- As4BiLa5 (space group #166): r2SCAN+rVV10 volume 30.7 Å³/atom
- Mg2NF (space group I41/amd): r2SCAN depth of the self-trapped hole's level 1.25 eV, hole self-trapping energy 0.33 eV
- AsZr3 (120) (space group #86): r2SCAN work function 3.53 eV
- ScZr2In (space group I4/mmm), (001) surface: r2SCAN+rVV10 surface energy 1.65 J/m2
- C2Lu3Pb (space group #194): r2SCAN shear modulus 54 GPa, Young's modulus 135 GPa
- NbO5V (space group #129): DD-RSH-CAM with spin-orbit coupling calculated band gap 4.22 eV
- cristobalite-type AsBO4: evGW0 from r2SCAN least direct gap by evGW0 9.19 eV
- TcZn8Si7Sb16 (space group I-4), (110) surface: PBEsol surface energy 0.65 J/m2
- Y3AlO6 (space group Cmc21): the study of doping limits (r2SCAN, against HSE06's band edges) n-type doping limit below the conduction-band bottom 0.52 eV, p-type doping limit above the valence-band top 0.98 eV
- Cu3PS2Se2 (space group #31), Ni-on-Cu substitution (Ni_Cu): the study of a defect (r2SCAN, against HSE06's band edges) defect's formation energy in mid-gap, under the growth that favours it 0.72 eV
- Al2Fe3Si (10-12) (space group #164): the study of adsorption in BEEF-vdW (on RPBE's structures) spread of the adsorption energy of H over BEEF-vdW's ensemble 0.08 eV, spread of the adsorption energy of N over BEEF-vdW's ensemble 0.33 eV, spread of the adsorption energy of H less that of N over BEEF-vdW's ensemble 0.31 eV
- Sr4CaO5 (space group R-3m): a hybrid's calculation of manganese's light (HSE06 ΔSCF on r2SCAN+U's structure, scaled to measurement) energy of Mn²⁺'s emission 2.124 eV
- Hf2O7Sr3 (space group #68): r2SCAN+rVV10 calculated band gap 4.80 eV
- Cr2Rh3 (107) (space group #139): r2SCAN surface energy 2.18 J/m2
- Au16MoY15 (311) (space group #225): r2SCAN surface energy 1.20 J/m2
- Y3CuO (space group Cmcm): r2SCAN density 5.64 g/cm³, energy above competing phases 40 meV/atom, cohesive energy 5.17 eV/atom, states at Fermi level 0.68 per eV per atom
- Mg2Sn2Sb3P (space group C2): r2SCAN with spin-orbit coupling split-off energy of the valence edge in r2SCAN 0.519 eV, spin splitting at the valence edge in r2SCAN 12 meV, linear coefficient of the valence edge's spin splitting in r2SCAN 0.61 eV Å, share of Rashba's pattern in the valence edge's spins in r2SCAN 62 %, share of the valence edge's spins on one axis in r2SCAN 92 %
- ErWC2 (space group Pnma): r2SCAN volume 12.7 Å³/atom
- Ca7O32SrZn24 (001) (space group #1): r2SCAN surface energy 0.77 J/m2
- HoTe6Tl9 (213) (space group #87): r2SCAN+rVV10 surface energy 0.37 J/m2
- F12H12HfO4W (space group #12): r2SCAN+rVV10 volume 9.6 Å³/atom
- Sr2Fe2OSe2F2 (space group I4/mmm), interstitial F: r2SCAN binding energy of one added F atom 2.19 eV, volume that one added F atom takes up 16.9 Å³, change of the cell's net moment with one F atom added 1 μB
- Ti4CoPd (space group P4/mmm): r2SCAN+rVV10 density 6.58 g/cm³, energy above competing phases 10 meV/atom, cohesive energy 5.21 eV/atom, states at Fermi level 0.64 per eV per atom
- O5Sr2Zn3 (011) (space group #71): r2SCAN surface energy 0.97 J/m2
- MoTa2Ti (space group #71): r2SCAN magnetic moment 0.00 μB/atom
- B2Ge2MgO8 (100) (space group #2): r2SCAN+rVV10 surface energy 0.59 J/m2
- ordered VSe1.5S0.5 (space group #187), neutral Se vacancy defect (Va_Se): r2SCAN+rVV10 change of the net moment by a vacancy 1.66 μB
- KNaSiF6 (space group Pnma): G0W0 from r2SCAN calculated band gap by G0W0 12.91 eV
- Sr7Au3 (space group P63mc): r2SCAN surface energy of the lowest termination of the easiest face 0.41 J/m², work function of the lowest termination of the easiest face 2.56 eV
- Ga5GdNi (space group #123), interstitial H atom (H_i): r2SCAN binding energy of one added H atom -0.54 eV, volume that one added H atom takes up 4.3 Å³, change of the cell's net moment with one H atom added 0.00 μB
- Mn5Ni8Sn3 (space group #221): r2SCAN largest atomic moment 3.96 μB, magnetisation 1.26 T, size of the spin polarisation at Fermi level 43 %, lead of parallel spins over the best other order 40 meV per magnetic atom
- CaCu3Mn2O12Ru2 (space group #12): r2SCAN (remark: the magnetic order is undecided) largest atomic moment 2.64 μB, magnetisation 0.18 T, size of the spin polarisation at Fermi level 98 %, lead of parallel spins over the best other order -1 meV per magnetic atom